How well do first-principles methods describe perovskite-type TmRh3B?

Volume. Calculations give 14.24 Å³/atom with DFT-r2SCAN and 14.56 Å³/atom with DFT-PBE. Measurements give 14.24 Å³/atom (diffraction).